Calculated properties

TiSiO4 (Cmmm) was studied in DFT (PBE), where its volume per atom equals 9.4 Å3/atom.
Within PBEsol+D3(BJ), Sn2S3Se (P3m1) (+0.5% biaxial strain in the (0001) plane) is found to have a volume per atom of 21.9 Å3/atom.
Within DFT (PBEsol), 21R-silicon carbide (-1% biaxial strain in the (0001) plane) is found to have a volume per atom of 10.2 Å3/atom. In experiments on unstrained SiC (P3m1), the volume is 10.33 Å³/atom (diffraction).
Ba$_3$SrH$_6$N$_2$Se$_{12}$ (P$\bar{6}$) (at 4 GPa) was studied in PET-OMAD-S+D3(BJ) (machine-learned potential), where its volume per atom equals 19.3 Å3/atom.
Within SevenNet-l3i5 (machine-learned potential), Sr2TiSnO6 (P4/mmm) is found to have a volume per atom of 13.1 Å3/atom.
Au$_3$Cd intermetallic (Fm$\bar{3}$m) was studied in DFT (r2SCAN), where its volume per atom equals 18.2 Å3/atom. As measured, Au3Cd (P4/mmm) has a volume of 17.46 Å³/atom (diffraction).
hafnium titanate (R$\bar{3}$m) was studied in DFT (PBE), where its volume per atom equals 10.2 Å3/atom.
Within PET-OMat-S (machine-learned potential), SrAg2Si2 (I4/mmm) is found to have a volume per atom of 20.5 Å3/atom. Experimentally, it has a volume of 20.11 Å³/atom (diffraction).
Within DFT (r2SCAN), zirconium titanium silicide (Zr$_3$TiSi$_4$) (Pm) (-2% uniaxial strain along [010]) is found to have a volume per atom of 16.8 Å3/atom.
SnSSe (Cm) was studied in rev-vdW-DF2, where its volume per atom equals 25.1 Å3/atom.
Within SevenNet-l3i5 (machine-learned potential), GeGa2Te4 (I-4m2) is found to have a volume per atom of 28.2 Å3/atom.
CsAu3Se2 (P-3m1) (-0.75% biaxial strain in the (10-10) plane) was studied in DFT (r2SCAN), where its volume per atom equals 31.3 Å3/atom. In the lab, unstrained CsAu3Se2 (P-3m1) shows a volume of 29.64 Å³/atom (diffraction).
Within PBE+D3(BJ), 2H-tin(IV) sulfide (P$\bar{3}$m1) (at 3 GPa) is found to have a volume per atom of 20.9 Å3/atom.
Pt2NiCuAl5 (P3m1) was studied in MS2, where its volume per atom equals 16.1 Å3/atom.
Within PBE+D3(BJ), WSe3 (P-421m) (+1.6% biaxial strain in the (001) plane) is found to have a volume per atom of 34.4 Å3/atom.
cobalt niobium zirconium silicide (Co$_4$NbZrSi$_4$) (C2/m) was studied in DFT (PBEsol), where its volume per atom equals 12.8 Å3/atom.
Within WC, willemite-II silicon nitride (I$\bar{4}$3d) is found to have a volume per atom of 9.7 Å3/atom. In the lab, Si3N4 (P63/m) shows a volume of 10.39 Å³/atom (200 K, diffraction).
Within SevenNet-l3i5 (machine-learned potential), CuGeO$_2$ (P4/nmm) is found to have a volume per atom of 14.7 Å3/atom.
Within DFT (PBEsol), calcium titanium zirconium oxide (Ca$_2$TiZrO$_6$) (P4/mmm) (at 4 GPa) is found to have a volume per atom of 12.3 Å3/atom.
MnCo$_2$Ni intermetallic (Pmm2) was studied in PET-OMat-S (machine-learned potential), where its volume per atom equals 11.0 Å3/atom.
Mo$_4$Te$_3$S$_5$ (Cm) (-1% biaxial strain in the (100) plane) was studied in PBE+D3(BJ), where its volume per atom equals 19.6 Å3/atom.
CdSnSSe (Pmm2) was studied in PET-OMAD-S (machine-learned potential), where its volume per atom equals 22.9 Å3/atom.
Within DFT (r2SCAN), Ag (Fm-3m) is found to have a volume per atom of 17.3 Å3/atom. In the lab, Ag (Fm-3m) shows a volume of 17.06 Å³/atom (diffraction).
CSnO$_4$ (R$\bar{3}$m) (at 8 GPa) was studied in MACE-MPA-0 (machine-learned potential), where its volume per atom equals 15.3 Å3/atom.
Within DFT (PBEsol), Sb2GaPAs2 (Immm) (at 2 GPa) is found to have a volume per atom of 20.9 Å3/atom.
Within DFT (PBE), hafnium zirconium nitride (HfZrN$_2$) (P$\bar{6}$m2) is found to have a volume per atom of 11.9 Å3/atom.
Within DFT (LDA), scandium lanthanum nitride (Sc$_3$LaN) (Pm$\bar{3}$m) is found to have a volume per atom of 18.7 Å3/atom.
NaCuTiN2 (P-4m2) was studied in PET-MAD-S 1.6 (machine-learned potential), where its volume per atom equals 14.1 Å3/atom.
SeS2 (C2) (+1% biaxial strain in the (010) plane) was studied in DFT (LDA), where its volume per atom equals 21.3 Å3/atom.
barium ruthenium niobium oxide (Ba$_2$RuNbO$_6$) (Pmmm) was studied in SevenNet-0 (machine-learned potential), where its volume per atom equals 13.9 Å3/atom.
Within PBE+D2, yttrium aluminum nitride (YAl$_2$N$_3$) (P$\bar{3}$m1) is found to have a volume per atom of 12.5 Å3/atom.
niobium vanadium oxide (NbVO$_4$) (Cmmm) was studied in BLYP, where its volume per atom equals 11.5 Å3/atom.